Simulation summary

## L12 FePd3
PBE results
lattice constant a: 3.888 Å
density: 10.60 g/cm³
mean distance to the nearest neighbour: 2.749 Å
expt.: a = 3.854 Å (ordered AuCu3 type, 296 K, X-ray powder diffraction)

## monoclinic ordered Ga0.25Al0.75N (No. 6)
r²SCAN results
hole mass (harmonic mean over directions): 0.742 m_e